In2GaN3 in P-3m1, (0001)-plane biaxial strain: +1% by MACE-MPA-0 (machine-learned potential) → ΔE vs. the undeformed cell 2.754 meV/atom, mean in-plane normal stress in the tension-positive convention 3.644 GPa
rock-salt TaC in Fm-3m, -0.8% biaxial strain in the (001) plane by r²SCAN → lowest optical phonon frequency at Γ (imaginary shown as negative) 525.2 1/cm, phonon-limited basal-plane resistivity at room temperature 17.13 μΩ·cm, phonon-limited resistivity along the c axis at room temperature 21.20 μΩ·cm, electron-phonon coupling strength λ 0.938, electron mean free path at room temperature 3.910 nm; vs observed: unstrained TaC (Fm-3m): resistivity 25 μΩ cm (298 K), electron–phonon coupling constant 0.62; unstrained TaC (NaCl type, Fm-3m): resistivity 30 μΩ cm
rock-salt BaS in Fm-3m, at 1.5 GPa by revTPSS → average volume per atom 31.9 A^3/atom; vs observed: BaS (Fm-3m) at ambient pressure: volume 32.58 Å³/atom (diffraction)
TaW2 in I4/mmm, constrained to the TaNi2 lattice by GGA-PBE → density of electronic states g(E) within roughly 0.2 eV on either side of the Fermi level 0.478 states/eV per atom, mean carrier speed at the Fermi energy 8.077 10⁵ m/s
ZnO, under biaxial strain of +3.6% in the (0001) plane, other dimensions fixed by PET-MAD-S 1.6 (machine-learned potential) → ΔE vs. the undeformed cell 30.08 meV/atom, mean in-plane normal stress in the tension-positive convention 10.57 GPa
WC-type NbN, +2% uniaxial deformation along [11-20] by GGA-PBE → density of electronic states g(E) within roughly 0.2 eV on either side of the Fermi level 0.112 states/eV per atom, ΔE vs. the undeformed cell 6.440 meV/atom, uniaxial stress (+ tensile, − compressive) 9.239 GPa
galena (PbS) in Fm-3m by DFT-LDA → G_VRH 33.98 GPa, E_VRH 86.76 GPa, elastic stiffness c11 159.5 GPa, elastic stiffness c12 17.43 GPa, elastic stiffness c44 19.71 GPa, max. Γ phonon freq. (computed cell) 128.8 1/cm; vs observed: shear modulus 31.9 GPa (galena, single crystal, 298 K), Young's modulus 70.2 GPa (300 K, from measured sound speeds, ultrasonic pulse-echo), C11 127 GPa (rock salt, 300 K), C12 29.8 GPa (galena, single crystal, 298 K), C44 23 GPa (300 K)
zinc-blende ZnS in F-43m, at 9 GPa by AM05 → orientationally averaged effective hole mass (harmonic average) 0.370 m₀; vs observed: ZnS (zincblende, F-43m) at ambient pressure: hole mass 0.59 m_e (300 K)
La3ScP4 in Pm-3m by WC → theoretical band gap 0.00 eV
AgCuPt in F-43m by EAM (force field) (remark: without LO-TO splitting) → top zone-centre optical mode 229 1/cm
NaCl-type CsF, under 3 GPa by GGA-PBEsol (remark: without LO-TO splitting) → top zone-centre optical mode 153 1/cm; vs observed: CsF (Fm-3m): highest zone-centre phonon 127 cm⁻¹ (film, far-infrared transmission)
kotulskite (PdTe) in P63/mmc by r²SCAN → phonon-limited basal-plane resistivity at room temperature 32.36 μΩ·cm, phonon-limited resistivity along the c axis at room temperature 21.12 μΩ·cm, electron-phonon coupling strength λ 0.745; vs observed: resistivity 61.7 μΩ cm (NiAs-type hexagonal, single crystal, 300 K, four-probe resistivity), electron–phonon coupling constant 0.7 (polycrystal, by McMillan's formula, McMillan formula from Tc and a Debye temperature of 200 K)